{"formula": "fcc Al(111)", "case": "7.0 Å film", "expt.": "work function = 4.25 eV (fcc, (111) face)", "xc": "WC", "electron work function [eV]": 3.9}
{"formula": "NiTe", "case": "(101̄0) thin film, about 14 Å thick", "xc": "PBEsol", "electron work function [eV]": 4.7}
{"formula": "Pt₃Hg(111)", "sg": "Pm3̄m", "case": "6.9 Å film", "xc": "optB88-vdW", "electron work function [eV]": 5.1}
{"formula": "3R-NbS₂", "sg": "R3m", "case": "ultrathin sheet, 2 layers", "xc": "MS2", "electron work function [eV]": 6.2}
{"formula": "TiMoN₂(112̄0)", "sg": "P6̄m2", "case": "5.7 Å film", "xc": "PBEsol", "electron work function [eV]": 4.0}
{"formula": "tetragonal LaC₂(001)", "case": "13.1 Å film", "xc": "PBE+rVV10L", "electron work function [eV]": 4.1}
{"formula": "PtPdSi₂(010)", "sg": "Pmc2₁", "case": "5.9 Å film", "xc": "LDA", "electron work function [eV]": 5.2}
{"formula": "TaW₆(010)", "sg": "Fmmm", "case": "6.7 Å film", "xc": "PBEsol", "electron work function [eV]": 4.9}